crystal	symmetry	case	method	calculated band gap E$_{g}$ [eV]	measured
CsCl-type RuSi	Pm-3m, no. 221	[110]–[001] shear strain: +1.12%	DFT-HSE06	0.00	unstrained RuSi (P213): band gap = 0.26 eV (electrical transport)
Sr$_{4}$As$_{2}$ClBr	P2/m, no. 10	(100)-plane biaxial strain: +2%	HISS	2.27	-